DFT results

- La2MnVO6 (C2/m): r²SCAN+rVV10 average volume per atom 12 A^3/atom
- ReP2H8Br6 (Fm-3m): r²SCAN+rVV10 average volume per atom 19 A^3/atom
- tetragonal GaCuI4 (P-42c): r²SCAN+rVV10 average volume per atom 35 A^3/atom; vs lab value: GaCuI4 (I-4): volume = 35.91 Å³/atom (diffraction)
- rhombohedral VZrI6 (R3): r²SCAN+rVV10 average volume per atom 37 A^3/atom
- orthorhombic Pd3RbAs2 (Cmcm): r²SCAN+rVV10 average volume per atom 22 A^3/atom
- K3Ag3P2 (R-3m): DFT (r2SCAN) average volume per atom 26 A^3/atom
- monoclinic CrMnO3 (Cc): r²SCAN+U average volume per atom 10 A^3/atom
- hexagonal CrTiC2 (P63/mmc): DFT (r2SCAN) average volume per atom 9 A^3/atom
- rhombohedral Au3KCs2P2 (R-3m): HSEsol average volume per atom 31 A^3/atom
- tetragonal InTlNa2Te4 (I-4): hybrid DFT (HSE06) average volume per atom 40 A^3/atom
- A-site ordered spinel Cr4InLiO8: DFT (r2SCAN) average volume per atom 11 A^3/atom
- LaBi3Fe4O12 (Pm): DFT (r2SCAN) average volume per atom 12 A^3/atom
- hexagonal YLi2CsO3 (P63mc): DFT (r2SCAN) average volume per atom 15 A^3/atom
- tetragonal Pt4Mn4B (P4/mmm): DFT (r2SCAN) average volume per atom 14 A^3/atom
- cubic TaCrEu2O6 (Pn-3): r²SCAN+U average volume per atom 12 A^3/atom
- trigonal Zr2NCl2 (P-3m1): DFT (PBE) average volume per atom 20 A^3/atom